{"formula": "La₂Ir₂Pt₂P₃", "sg": "I-4m2, no. 119", "case": "neutral Pt vacancy (V_Pt), 36-atom simulation cell", "xc": "BEEF-vdW", "density of states within about 0.4 eV of the Fermi level [states/eV per atom]": 0.392}
{"formula": "Ga4N3P", "sg": "R3m", "xc": "PET-OMat-S (machine-learned potential)", "energy of formation [eV per atom]": -0.31}
{"formula": "A15 Mo₃Ge", "case": "Mg on the Ge site (Mg_Ge), 1/8 substitution", "xc": "MS-PBEl", "remark": "doubtful: it includes the strain energy of another functional's geometry", "substitution energy [eV]": 1.49}
{"formula": "Ba4SrTa4O15", "sg": "P-3m1", "xc": "SevenNet-l3i5 (machine-learned potential)", "remark": "doubtful: the cell and its end members may not have kept one structure", "energy of mixing from Ba5Ta4O15 and Sr5Ta4O15 in the P-3m1 structure [meV/atom]": -1.828}
{"formula": "Cu2ZnSnSe4", "sg": "I-42m", "case": "Re substituting for Sn, 1 in 5", "xc": "optB88-vdW", "remark": "doubtful: the moment doesn't fit the electron count, so bands are partly filled on this k-mesh", "net spin moment of the cell [μB]": 1.11, "largest spin moment on one atom [μB]": 0.652}
{"formula": "Ga₂SSe₂", "sg": "Imm2, no. 44", "case": "neutral Ga vacancy (V_Ga), 45-atom simulation cell", "xc": "hybrid DFT (HSE06)", "mean outward shift of the defect site's first shell of neighbours [Å]": -0.298, "largest shift of a host atom [Å]": 1.566}
{"formula": "Ta2MoAlN2", "sg": "P21/m", "case": "neutral Al-on-Ta antisite (site 2 of 2), 24-atom cell", "xc": "HISS", "density of states within about 0.4 eV of the Fermi level [states/eV per atom]": 0.144}
{"formula": "GdAuCu₄", "sg": "F-43m, no. 216", "case": "Zn on the Cu site (Zn_Cu), 1/16 substitution", "xc": "OFR2", "density of states within about 0.4 eV of the Fermi level [states/eV per atom]": 0.475, "spin polarisation near the Fermi level [%]": -8.18, "net spin moment of the cell [μB]": 28.44, "largest spin moment on one atom [μB]": 6.681}
{"formula": "LiWF₆", "sg": "Fm-3m, no. 225", "case": "O on the F site (O_F), 1/24 substitution", "xc": "DFT (r2SCAN)", "density of states within about 0.4 eV of the Fermi level [states/eV per atom]": 0.828}
{"formula": "CrCoP", "sg": "Pnma, no. 62", "case": "(010) surface, 3.5 Å thick film", "xc": "DFT-PBEsol", "density of states within about 0.2 eV of the Fermi level [states/eV per atom]": 1.128, "spin polarisation near the Fermi level [%]": 27.05, "largest spin moment on one atom [μB]": 2.231}
{"formula": "lithium aluminum oxide (LiAlO₂)", "sg": "I4₁/amd, no. 141", "case": "Hg on the Al site (Hg_Al), 1/10 substitution", "xc": "SevenNet-0 (machine-learned potential)", "substitution energy [eV]": 8.72}
{"formula": "magnesium orthogermanate (Mg₂GeO₄)", "sg": "Pbam, no. 55", "case": "neutral Mg vacancy (V_Mg), 28-atom simulation cell", "xc": "DFT (r2SCAN)", "remark": "doubtful: this method may have relaxed the cell to another structure than the given one", "largest spin moment on one atom [μB]": 0.602}
{"formula": "MnBiS₂Br", "sg": "C2/m, no. 12", "case": "(100) surface, 12.5 Å thick film", "xc": "hybrid DFT (HSE06)", "remark": "not the ground state", "surface energy [J/m²]": 0.33}
{"formula": "ordered InP₀.₆Sb₀.₄", "sg": "C2, no. 5", "case": "neutral In vacancy (V_In) (site 3 of 3), relative to the pure elements, supercell of 40 atoms", "xc": "DFT (r2SCAN)", "remark": "doubtful", "defect formation energy [eV]": 3.85}
{"formula": "RhPtPd₆", "sg": "P4/mmm, no. 123", "xc": "BEEF-vdW", "density of states within about 0.4 eV of the Fermi level [states/eV per atom]": 1.650}
{"formula": "Sc₃Co₂Pd", "sg": "P4/mmm, no. 123", "case": "(110) surface, 4.4 Å thick film", "xc": "hybrid DFT (HSE06)", "remark": "doubtful: it includes the strain energy of another functional's geometry", "surface energy [J/m²]": 1.65}
{"formula": "MgYNi₂Ga₂", "sg": "P-3m1, no. 164", "case": "(10-10) surface, 3.6 Å thick film", "xc": "PBEsol+DMFT", "largest lasting moment of a d shell in the paramagnet [μB]": 0.069, "largest instantaneous moment of a d shell [μB]": 0.950, "mass enhancement of the quasiparticles": 1.172}
{"formula": "alpha-copper gallium oxide", "case": "Na on the Ga site (Na_Ga), dopant: Na, 25%", "xc": "hybrid DFT (HSE06)", "calculated widest gap near the Fermi level [eV]": 1.115, "calculated gap between filled and empty levels [eV]": 0.000, "net spin moment of the cell [μB]": 2, "largest spin moment on one atom [μB]": 0.470, "expt.": "undoped CuGaO2 (R-3m): band gap 2.55 eV (powder, optical absorption)"}
{"formula": "Al2Ga2NPAs2", "sg": "C2", "xc": "mBEEF", "calculated band gap [eV]": 0.99}
{"formula": "YTa₃N₆", "sg": "P2₁/m, no. 11", "xc": "rev-vdW-DF2", "remark": "doubtful: it includes the strain energy of another functional's geometry", "energy of formation [eV per atom]": -1.50}
{"formula": "CsKNa₂Te₂", "sg": "P4mm, no. 99", "case": "neutral Na vacancy (V_Na), 24-atom simulation cell", "xc": "mTASK", "remark": "doubtful", "net spin moment of the cell [μB]": 1}
{"formula": "Mg₂HgZn₂Te₅", "sg": "Imm2, no. 44", "case": "neutral antisite Zn on the Mg sublattice (Zn_Mg), relative to the pure elements, supercell of 30 atoms", "xc": "DFT (LDA)", "remark": "doubtful: it includes the strain energy of another functional's geometry", "defect formation energy [eV]": 1.09}
{"formula": "delafossite YCuO₂", "sg": "R-3m, no. 166", "case": "Sc on the Cu site (Sc_Cu), 1/7 substitution", "xc": "hybrid DFT (HSE06)", "substitution energy [eV]": -1.10}
{"formula": "nickel aluminate (NiAl₂O₄)", "sg": "I4₁/amd, no. 141", "case": "Au on the Ni site (Au_Ni), 1/4 substitution", "xc": "DFT (r2SCAN)", "remark": "doubtful: it includes the strain energy of another functional's geometry", "substitution energy [eV]": 3.30}